Calculated properties

DFT (r2SCAN) run on monoclinic N4Sc3Zr (P2/c, no. 13) finished: volume = 11.5 Å³ per atom
r2SCAN+U+rVV10 run on orthorhombic MnO2 (manganese(IV) oxide) (Pbcn, no. 60) finished: volume = 9.1 Å³ per atom [measured: MnO2 (P42/mnm): volume 9.25 Å³/atom (diffraction)]
r2SCAN+rVV10 run on monoclinic O5Sc2Sn2 (Pc, no. 7) finished: volume = 14.6 Å³ per atom
r2SCAN+U+rVV10 run on triclinic Bi2NiO5 (P-1, no. 2) finished: volume = 12.7 Å³ per atom
r2SCAN+U run on TaMoO4 (I41md) finished: volume = 12.0 Å³ per atom
DFT (r2SCAN) run on LiFeRh2 (Fm-3m) finished: volume = 12.6 Å³ per atom
r2SCAN+U run on cubic F3InMn (Pm-3m, no. 221) finished: volume = 15.2 Å³ per atom
r2SCAN+U+rVV10 run on α-NaFeO2 (R-3m) finished: volume = 10.5 Å³ per atom [measured: NaFeO2 (Pna21): volume 13.60 Å³/atom (diffraction)]
DFT (r2SCAN) run on orthorhombic GaHf3N5 (Imm2, no. 44) finished: volume = 12.5 Å³ per atom
r2SCAN+rVV10 run on Ta2SnAs3 (Cm) finished: volume = 19.1 Å³ per atom
rev-vdW-DF2 run on Sr2Sb2Te3 (C2/c) finished: volume = 36.6 Å³ per atom
r2SCANh run on trigonal AtFr3O3Te (P3, no. 143) finished: volume = 41.0 Å³ per atom
r2SCAN+rVV10 run on monoclinic Bi5In2Ni3 (P21/m, no. 11) finished: volume = 24.1 Å³ per atom
DFT (r2SCAN) run on BaTi2Se5 (P-1) finished: volume = 28.4 Å³ per atom
DFT (r2SCAN) run on monoclinic InVO4 (indium orthovanadate) (P21/m, no. 11) finished: volume = 10.4 Å³ per atom [measured: InVO4 (Cmcm): volume 13.53 Å³/atom (diffraction)]
DFT (r2SCAN) run on Sc2GaVN2 (P63/mmc) finished: volume = 13.3 Å³ per atom